## orthorhombic WO₃ (tungstic oxide) in Pbcm, uniaxial [100] strain of +1.5%, laterally clamped
DFT (PBEsol) results
computed direct gap E_g,dir: 1.165 eV
experimental value: unstrained WO3 (P21/c): smallest direct gap = 3.5 eV (direct optical gap, photoelectrochemical)

## orthorhombic BaMg₂As₂ in Fddd
LC-ωPBE results
computed direct gap E_g,dir: 5.521 eV

## tetragonal KAg₂SbSe₄ in I4̄2m, (100) in-plane biaxial strain of +1%, no out-of-plane cell relaxation
HSE06 hybrid DFT results
computed direct gap E_g,dir: 1.835 eV
E_strain: 0.977 meV atom⁻¹
average in-plane stress (tensile positive): 0.561 GPa

## monoclinic ordered Al₀.₅Ga₀.₅SbO₄ in P2, biaxial ε_∥ = +0.5%, (001) plane
rev-vdW-DF2 results
computed direct gap E_g,dir: 1.792 eV

## PF5 in P63/mmc
DFT-LDA results
computed direct gap E_g,dir: 7.230 eV

## trigonal SrOs₂O₆ in P3̄1m
rev-vdW-DF2 results
remark: doubtful: the gap is so narrow that the bands may be crossed or inverted
computed direct gap E_g,dir: 0.158 eV

## tetragonal KLiCdS₂ in I4̄m2, at the lattice parameters of KLiZnS₂
HSE06 hybrid DFT results
computed direct gap E_g,dir: 3.357 eV

## hexagonal La₂CSe in P6₃/mmc
HSE12s results
computed direct gap E_g,dir: 0.460 eV
directionally averaged hole effective mass (harmonic mean): 0.424 mₑ

## orthorhombic Na₂LiTlI₄ in Cmmm
SCAN results
computed direct gap E_g,dir: 3.641 eV

## GaAl2P2As in P3m1, +1.5% biaxial strain in the (0001) plane
r2SCAN meta-GGA results
computed direct gap E_g,dir: 1.802 eV

## AlBP2 in P-4m2, -1.5% uniaxial strain along [110], other dimensions held
r²SCAN0 results
computed direct gap E_g,dir: 2.303 eV

## SrCaPb2TeS3 in Pm, on the lattice of SrCaSn2TeS3
r2SCAN meta-GGA results
computed direct gap E_g,dir: 2.004 eV

## rhombohedral InTe (indium(II) telluride) in R3m, biaxial ε_∥ = -1.5%, (0001) plane
HSE06+D3(BJ) results
computed direct gap E_g,dir: 1.303 eV
E_strain: 3.349 meV atom⁻¹
average in-plane stress (tensile positive): -1.085 GPa
experimental value: unstrained InTe (tetragonal TlSe-type, I4/mcm): band gap = 0.4 eV (77 K, scanning tunnelling spectroscopy)

## tetragonal LaSb₂O₄Cl in P4/mmm
HSE06 hybrid DFT results
computed direct gap E_g,dir: 2.538 eV

## trigonal Se in P3121
SOGGA results
computed direct gap E_g,dir: 0.981 eV
experimental value: smallest direct gap = 1.95 eV (at an unstated temperature)

## tetragonal ordered Cd₀.₅Hg₀.₅S in P4̄m2, under 4 GPa
M06-HF results
computed direct gap E_g,dir: 5.899 eV